First-principles data

| Formula | Space group | System | Theory | Remark | Result | measured |
|---|---|---|---|---|---|---|
| KAsF6 | R-3 | on the lattice of KPF6 | r2SCAN meta-GGA | - | static dielectric constant 4.5 | - |
| Y3LaO6 | R3 | - | r²SCAN+D3(BJ)-ATM | - | lowest optical-branch frequency at the BZ center (negative for an imaginary mode) 129.4 cm-1; mean clamped-ion dielectric constant 3.998; n∞ (orientational average) 2.000; Δn (ne − no) -0.054 | - |
| 1T-cobalt ditelluride | - | - | HSEsol+SOC | - | N(E) within ~0.2 eV of EF 0.329 states/eV per atom | - |
| Zn2SnSiAs4 | I-42m | -1.6% biaxial strain in the (001) plane | HSE06 hybrid DFT | - | a-axis length 5.619 angstrom; unit cell dimension c 11.67 angstrom; density ρ 5.204 g/cc; mean nearest-neighbour (NN) spacing 2.415 angstrom; min. Si–1NN distance 2.363 angstrom; distance from silicon to the furthest atom in its first coordination sphere 2.363 angstrom | - |
| Ga2SbS4 | I4/m | +2.4% biaxial strain in the (001) plane | DFT (PBEsol) | doubtful: a missing or small moment may come from starting with too little spin, or none | N(E) within ~0.2 eV of EF 0.629 states/eV per atom | - |
| SnSi5 | I-4m2 | - | DFT (PBEsol) | - | lowest optical-branch frequency at the BZ center (negative for an imaginary mode) 80.76 cm-1; isotropic average of the lattice thermal conductivity tensor at 300 K 36.84 W/(m·K); lattice thermal conductivity perpendicular to the c axis at 300 K 42.78 W/(m·K); κl,avg (300 K, no isotope scattering) 39.86 W/(m·K) | - |
| Pd3Nb2O8 | P-1 | - | DFT (PBEsol) | - | lowest optical-branch frequency at the BZ center (negative for an imaginary mode) 99.44 cm-1 | - |
| As2Se3 | C2/m | -1% uniaxial strain along [010] | r²SCAN+rVV10 | - | calculated minimum direct band gap 0.827 eV | unstrained As2Se3 (phase not stated): smallest direct gap = 2.0 eV (single crystal, 300 K, optical absorption) |
| CoIrMoW | Pmmm | -1.2% biaxial strain in the (001) plane | HISS | without LO-TO splitting | top zone-centre optical mode 262 cm-1 | - |
| SnAg2BeTe4 | I-42m | +0.75% shear strain between [100] and [001] | HSE06 hybrid DFT | - | E_strained − E_unstrained 0.124 meV atom⁻¹; shear component of the stress tensor 0.175 GPa | - |
| BaSr3SbBr5 | Imm2 | -2.4% biaxial strain in the (010) plane, other dimensions held | DFT (PBEsol) | doubtful | static dielectric constant 8.8 | - |
| L10 iron platinum | P4/mmm | - | AM05 | - | volume 13.3 A^3/atom | volume = 13.70 Å³/atom (diffraction) |
| wurtzite beryllium monoxide | - | -1% biaxial strain in the (10-10) plane | DFT-LDA | without LO-TO splitting | top zone-centre optical mode 906 cm-1 | unstrained BeO (bromellite, P63mc): highest zone-centre phonon = 1097 cm⁻¹ (Raman) |
| AlScYN3 | P3m1 | - | DFT (PBEsol) | - | GH 122.5 GPa; Hill-averaged Young's modulus 306.0 GPa; second-order elastic constant C11 372.2 GPa; second-order elastic constant C12 131.4 GPa; second-order elastic constant C13 97.74 GPa | - |
| Cu2OSe | I-42d | - | HSE06 hybrid DFT | - | heat of formation -0.10 eV per atom | - |
| Si3Ge7 | R3m | - | r2SCAN meta-GGA | - | heat of formation 0.01 eV per atom | - |